At the DFT (r2SCAN) level, Li2MgSe3SnTe (space group Cm, no. 8) (remark: without LO-TO splitting) shows a maximum zone-center phonon frequency (no LO-TO splitting) of 342 cm^-1. According to PBEsol0, Ruddlesden-Popper Ba2SnO4 (space group I4/mmm) (+4.5% shear strain between [001] and [100]) (remark: without LO-TO splitting) has a maximum zone-center phonon frequency (no LO-TO splitting) of 639 cm^-1. At the DFT (r2SCAN) level, TaNSe (space group C2/m) (remark: without LO-TO splitting) shows a maximum zone-center phonon frequency (no LO-TO splitting) of 850 cm^-1. According to DFT-PBEsol, AlNiRuTi (space group F-43m, no. 216) (at the lattice parameters of TiFeNiAl) (remark: without LO-TO splitting) has a maximum zone-center phonon frequency (no LO-TO splitting) of 371 cm^-1. According to DFT-PBEsol, Ge2Pb (space group Imm2, no. 44) (remark: without LO-TO splitting) has a maximum zone-center phonon frequency (no LO-TO splitting) of 244 cm^-1. According to PET-OMAD-S+D3(BJ) (machine-learned potential), AlGa2In2P5 (space group Imm2, no. 44) (remark: without LO-TO splitting) has a maximum zone-center phonon frequency (no LO-TO splitting) of 437 cm^-1. According to DFT (r2SCAN), Mg2S4TeZn3 (space group R3m, no. 160) (remark: without LO-TO splitting) has a maximum zone-center phonon frequency (no LO-TO splitting) of 401 cm^-1. According to DFT-PBEsol, Br2Ca4NP (space group P2/m, no. 10) (remark: without LO-TO splitting) has a maximum zone-center phonon frequency (no LO-TO splitting) of 370 cm^-1. In experiments on unstrained MoSi2 (I4/mmm), the highest zone-centre phonon is 440 cm⁻¹ (Raman scattering). At the BEEF-vdW level, beta-MoSi2 (space group P6222) (+2.4% biaxial strain in the (10-10) plane) (remark: without LO-TO splitting) shows a maximum zone-center phonon frequency (no LO-TO splitting) of 388 cm^-1. According to DFT (r2SCAN), In4GaAl3P8 (space group P-4m2) (remark: without LO-TO splitting) has a maximum zone-center phonon frequency (no LO-TO splitting) of 446 cm^-1. According to DFT-PBEsol, Cd5MgTe6 (space group C222, no. 21) (+1.5% [010]/[001] shear strain) (remark: without LO-TO splitting) has a maximum zone-center phonon frequency (no LO-TO splitting) of 248 cm^-1. At the EAM (force field) level, Pt2AgAu (space group P2/m) (remark: without LO-TO splitting) shows a maximum zone-center phonon frequency (no LO-TO splitting) of 193 cm^-1. According to PET-OMat-S (machine-learned potential), AsAu (space group P21/m, no. 11) (at the lattice parameters of AuSb) (remark: without LO-TO splitting) has a maximum zone-center phonon frequency (no LO-TO splitting) of 156 cm^-1. According to hybrid DFT (HSE06), CuRuY (space group Imma, no. 74) (remark: without LO-TO splitting) has a maximum zone-center phonon frequency (no LO-TO splitting) of 252 cm^-1. According to DFT (r2SCAN), LaMg2Zn2 (space group I4/mmm, no. 139) (-3% biaxial strain parallel to (110), zero out-of-plane strain) (remark: without LO-TO splitting) has a maximum zone-center phonon frequency (no LO-TO splitting) of 299 cm^-1. At the DFT-PBEsol level, BeMg3Te4 (space group Cm, no. 8) (uniaxial strain ∥ [010]: -0.5%) (remark: without LO-TO splitting) shows a maximum zone-center phonon frequency (no LO-TO splitting) of 438 cm^-1. According to DFT (r2SCAN), CdMgPbSe4Zn (space group I-4, no. 82) (uniaxial strain ∥ [110]: +2%) (remark: without LO-TO splitting) has a maximum zone-center phonon frequency (no LO-TO splitting) of 270 cm^-1. At the r2SCAN+D3(BJ)-ATM level, Cl4Cs2Zn (space group I4/mmm, no. 139) (remark: without LO-TO splitting) shows a maximum zone-center phonon frequency (no LO-TO splitting) of 225 cm^-1. At the MACE-MPA-0 (machine-learned potential) level, AsO6SbSc2 (space group R3m, no. 160) (remark: without LO-TO splitting) shows a maximum zone-center phonon frequency (no LO-TO splitting) of 703 cm^-1. At the DFT (r2SCAN) level, vacancy-ordered double perovskite Rb2SeBr6 (space group Fm-3m) (remark: without LO-TO splitting) shows a maximum zone-center phonon frequency (no LO-TO splitting) of 216 cm^-1. At the DFT (LDA) level, Cd3Hg2S4Te (space group Imm2, no. 44) (remark: without LO-TO splitting) shows a maximum zone-center phonon frequency (no LO-TO splitting) of 278 cm^-1. According to HSE12, MgScTa (space group P3m1, no. 156) (remark: without LO-TO splitting) has a maximum zone-center phonon frequency (no LO-TO splitting) of 270 cm^-1. At the DFT (r2SCAN) level, In4S4SeTe (space group C2/m, no. 12) (remark: without LO-TO splitting) shows a maximum zone-center phonon frequency (no LO-TO splitting) of 314 cm^-1. At the DFT (r2SCAN) level, NO3Tl (space group R3m, no. 160) (remark: doubtful: it relaxed to a cell whose proportions differ from the given one's by over 8%; without LO-TO splitting) shows a maximum zone-center phonon frequency (no LO-TO splitting) of 1354 cm^-1. At the DFT-PBEsol level, HfPt2Ag (space group P4/mmm) (remark: without LO-TO splitting) shows a maximum zone-center phonon frequency (no LO-TO splitting) of 181 cm^-1. According to PET-OMat-S (machine-learned potential), Bi2CaZr (space group R-3m, no. 166) (uniaxial strain ∥ [1-100]: -1.2%) (remark: without LO-TO splitting) has a maximum zone-center phonon frequency (no LO-TO splitting) of 173 cm^-1. According to DFT-PBEsol, CoGa4Ge4Ni3 (space group I-42m, no. 121) (remark: without LO-TO splitting) has a maximum zone-center phonon frequency (no LO-TO splitting) of 267 cm^-1. According to DFT (r2SCAN), Mg4Bi2AsPO12 (space group Amm2) (at 3 GPa) (remark: without LO-TO splitting) has a maximum zone-center phonon frequency (no LO-TO splitting) of 1124 cm^-1. According to DFT (r2SCAN), In2NSb (space group P3m1, no. 156) (at the lattice parameters of In2NAs) (remark: without LO-TO splitting) has a maximum zone-center phonon frequency (no LO-TO splitting) of 561 cm^-1. At the PET-OMAD-S (machine-learned potential) level, InSe3Y (space group P21/m, no. 11) (remark: without LO-TO splitting) shows a maximum zone-center phonon frequency (no LO-TO splitting) of 237 cm^-1. At the hybrid DFT (HSE06) level, Hf2Mo2V (space group R-3m, no. 166) (uniaxial strain ∥ [11-20]: +2.4%) (remark: without LO-TO splitting) shows a maximum zone-center phonon frequency (no LO-TO splitting) of 233 cm^-1. At the DFT (LDA) level, A15 IrMo3 (P = 7.5 GPa) (remark: without LO-TO splitting) shows a maximum zone-center phonon frequency (no LO-TO splitting) of 313 cm^-1.